Calculated properties

When As2 Ba1 Ca1 Cd2 Mg1 Sb2 Sr1 (No. 8) (periodic 2/2 multilayer) is calculated with MACE-MPA-0 (machine-learned potential), the volume is 29.2 Å³/atom. When Pb4SSeTe2 (R-3m) is calculated with DFT (r2SCAN), the volume is 31.3 Å³/atom. We ran r2SCAN+rVV10 on Cr3 Ge2 Mo3 (No. 155) (periodic 1/1 multilayer) and found that its volume is 13.4 Å³/atom. We ran r2SCAN+rVV10 on Pb1 Se1 Sn1 Te1 (No. 8) and found that its volume is 30.9 Å³/atom. We ran DFT (r2SCAN) on Ag1 Au1 Ba2 F2 O4 Sr2 (No. 12) (periodic 4/4 multilayer) and found that its volume is 20.9 Å³/atom. We ran hybrid DFT (HSE06) on Al2 Co1 Fe1 Ir2 Mn2 (No. 115) and found that its volume is 13.6 Å³/atom. When Cr1 Mn1 O4 (No. 63) is calculated with DFT (PBEsol) (remark: not the ground state), the volume is 11.8 Å³/atom. In the lab, it shows a volume of 12.84 Å³/atom (298 K, diffraction). We ran DFT (PBEsol) on Fe1 P2 Ru1 (No. 44) and found that its volume is 12.4 Å³/atom. We ran r2SCAN+D3(BJ) on CdHgO2 (Pmma) (1 + 1 superlattice) and found that its volume is 13.9 Å³/atom. In experiments on CdHgO2 (C2/m), the volume is 15.04 Å³/atom (diffraction). When Br2 Cr1 F1 In1 (No. 123) is calculated with CHGNet 0.3.0 (machine-learned potential), the volume is 25.6 Å³/atom. When Bi2 Cu1 In4 Ni1 Pd2 (No. 156) (periodic 2/2 multilayer) is calculated with DFT (PBEsol), the volume is 20.7 Å³/atom. We ran DFT (PBEsol) on Ba1 Bi1 Cu1 (No. 194) and found that its volume is 29.9 Å³/atom. Measurements on Ba1 Bi1 Cu1 (P63/mmc) find a volume of 30.43 Å³/atom (diffraction).